Crystal & Symmetry & System & measured & Method & Remark & Result \\
\hline
berthierite (FeSb$_{2}$S$_{4}$) & - & -1.6% uniaxial deformation along [100] & FeSb2S4 (orthorhombic berthierite, Pnma): a = 11.385, b = 3.765, c = 14.147 Å (Pnma setting, powder XRD, on the paper's own axes); unstrained FeSb2S4 (berthierite, Pnma): density = 4.64 g/cm³ & r2SCAN meta-GGA & doubtful & a-axis lattice constant 11.13 Å; lattice constant b 3.656 Å; unit-cell parameter c 13.93 Å; theoretical density 5.009 g/cm3; average nearest-neighbour interatomic distance 2.363 Å; shortest center-to-vertex distance in the S coordination polyhedron 2.247 Å \\
SnS2 & P63/mmc & - & SnS2 (α): density = 4.5 g/cm³ & PBE+D3(BJ) & - & theoretical density 4.584 g/cm3; average nearest-neighbour interatomic distance 2.624 Å; a-axis lattice constant 3.587 Å; unit-cell parameter c 11.89 Å; closest interatomic contact involving tin 2.624 Å \\
CsBa & #12 & -1% uniaxial deformation along [010] & - & DFT (PBEsol) & - & d$_{max}$ from Cs to its first coordination shell 5.127 Å; avg. transverse strain ε$_{T}$ 0.320 % \\
Ni2GaAl & P4/mmm & - & - & MACE-MPA-0 (machine-learned potential) & - & formation enthalpy -0.51 eV/atom \\